Calculated properties

barium triselenide (P-42_1m)
functional: GGA-PBEsol
volume: 26.9 Å³ per atom
observed: volume = 28.15 Å³/atom (diffraction)

SrLaZnIn (F-43m)
functional: MACE-MPA-0 (machine-learned potential)
volume: 30.1 Å³ per atom

Zr2NbIr2 (Immm)
functional: r²SCAN
volume: 19.2 Å³ per atom

Na2PbSnCl6 (R3)
functional: LDA
volume: 26.2 Å³ per atom

Ag3VTe4 (P-43m)
functional: GGA-PBEsol
volume: 31.3 Å³ per atom

K2GaCl5 (I4mm)
functional: GGA-PBEsol
volume: 28.7 Å³ per atom

WAlO4 (Cmmm), (001) plane strained biaxially by -2%
functional: GGA-PBEsol
volume: 9.7 Å³ per atom
observed: unstrained WAlO4 (C2/m): volume = 9.78 Å³/atom (diffraction)

Cd2AlPN4 (Pmn21)
functional: PET-OMat-S (machine-learned potential)
volume: 12.4 Å³ per atom

palladium diantimonide (Pnnm), -2.4% strain applied along the [010] axis
functional: r²SCAN
volume: 23.7 Å³ per atom
observed: unstrained PdSb2 (Pa-3): volume = 22.45 Å³/atom (diffraction)

LaIr2B2N (Fmmm)
functional: HISS
volume: 12.5 Å³ per atom

In2GaTe3 (P-3m1), +2% biaxial strain in the (0001) plane
functional: vdW-DF2
volume: 35.1 Å³ per atom

NbAu3 (P4/nmm)
functional: GGA-PBEsol
volume: 17.3 Å³ per atom

AgPbBr2Cl (Pm)
functional: r²SCAN
volume: 36.2 Å³ per atom

InGa3NAs3 (Amm2)
functional: HSE
volume: 21.0 Å³ per atom

SbB3O6 (C2)
functional: PET-OMAD-S (machine-learned potential)
volume: 11.2 Å³ per atom

In2GaAlSb4 (I-42m)
functional: GGA-PBEsol
volume: 31.6 Å³ per atom

AuS2Cl (C222_1)
functional: r²SCAN+D3(BJ)
volume: 24.3 Å³ per atom

Nb3N (P-6m2)
functional: optB88-vdW
volume: 15.2 Å³ per atom

Rh3P3I4Cl2 (Cm)
functional: MACE-MPA-0+D3(BJ) (machine-learned potential)
volume: 24.6 Å³ per atom

Al3InP3As (Pmm2)
functional: GFN1-xTB (tight binding)
volume: 22.6 Å³ per atom

Ga2Al3Se8 (C2/m)
functional: GGA-PBEsol
volume: 21.6 Å³ per atom

CaAuP (P6_3/mmc)
functional: GGA-PBEsol
volume: 20.2 Å³ per atom
observed: volume = 20.47 Å³/atom (diffraction)

MgYCu2Si2 (P-3m1)
functional: r²SCAN
volume: 16.4 Å³ per atom

Nb2AlC (R-3m), (0001) plane strained biaxially by +1.5%
functional: PET-MAD-S 1.6 (machine-learned potential)
volume: 14.8 Å³ per atom